TPSS gives W₃Ta₅ (P2/m, no. 10) ([001], [010] shear strain component = +4.5%) a density of states within about 0.2 eV of the Fermi energy of 0.764 states/eV per atom.
r²SCAN predicts that TaPbSe₂ (P6̄m2, no. 187) (at p = 1 GPa) has a density of states within about 0.2 eV of the Fermi energy of 0.402 states/eV per atom and a mean Fermi speed of 5.342 10⁵ m/s.
r²SCAN gives CoNi₂Cu₂ (R3m, no. 160) (+1.5% biaxial (0001) strain at constant perpendicular cell length) a density of states within about 0.2 eV of the Fermi energy of 0.815 states/eV per atom, a spin polarisation in the vicinity of the Fermi level of -60.29 %, a largest atomic spin magnetic moment of 2.012 μB, a strain-induced change in total energy of 7.169 meV atom⁻¹ and an average in-plane stress (σxx + σyy)/2 (tensile > 0) of 6.691 GPa.
PBE predicts that Nb₂TiVSi₄ (Pmm2, no. 25) (under uniaxial strain of +2.4% in the [100] direction) has a density of states within about 0.2 eV of the Fermi energy of 0.542 states/eV per atom.
r²SCAN predicts that Nb4CN3 (Pm-3m) (remark: doubtful) has a density of states within about 0.2 eV of the Fermi energy of 0.492 states/eV per atom.
LDA gives Na₂InPb (F4̄3m, no. 216) a density of states within about 0.2 eV of the Fermi energy of 0.625 states/eV per atom and a mean Fermi speed of 6.500 10⁵ m/s.
PBE predicts that GeSn₅ (P3m1, no. 156) (remark: doubtful) has a density of states within about 0.2 eV of the Fermi energy of 0.075 states/eV per atom.
When FeB (Pnma) is measured, the ordered moment is 1.1 μB (for Fe, 4 K, magnetisation). r²SCAN predicts that B27 iron monoboride (ferromagnetic order) has a density of states within about 0.2 eV of the Fermi energy of 0.575 states/eV per atom, a spin polarisation in the vicinity of the Fermi level of -41.83 % and a largest atomic spin magnetic moment of 2.046 μB.
LDA gives 2H-vanadium(IV) selenide a density of states within about 0.2 eV of the Fermi energy of 0.782 states/eV per atom, a spin polarisation in the vicinity of the Fermi level of -17.47 % and a largest atomic spin magnetic moment of 0.483 μB.
r²SCAN predicts that ScIn₃B₃ (R3m, no. 160) has a density of states within about 0.2 eV of the Fermi energy of 0.358 states/eV per atom.
AM05 gives BaSrRu₂O₆ (Amm2, no. 38) a density of states within about 0.2 eV of the Fermi energy of 0.598 states/eV per atom.
PBE gives Sr₂PtO₂S₂ (Imm2, no. 44) (remark: doubtful) a density of states within about 0.2 eV of the Fermi energy of 0.130 states/eV per atom.
PBE gives PdNiGeSi (Pmn2₁, no. 31) (biaxially strained by +3% in the (001) plane) a density of states within about 0.2 eV of the Fermi energy of 0.286 states/eV per atom, a strain-induced change in total energy of 15.95 meV atom⁻¹ and an average in-plane stress (σxx + σyy)/2 (tensile > 0) of 5.415 GPa.
PBE gives Co₂Pd (P3̄m1, no. 164) a density of states within about 0.2 eV of the Fermi energy of 0.827 states/eV per atom, a mean Fermi speed of 3.887 10⁵ m/s, a spin polarisation in the vicinity of the Fermi level of -59.06 % and a largest atomic spin magnetic moment of 1.800 μB.
r²SCAN predicts that ZrMoH (Amm2, no. 38) has a density of states within about 0.2 eV of the Fermi energy of 0.576 states/eV per atom and a mean Fermi speed of 5.286 10⁵ m/s.
PBE predicts that B2 CoAl (Pm-3m) (+0.75% uniaxial strain along [001]) has a density of states within about 0.2 eV of the Fermi energy of 0.403 states/eV per atom.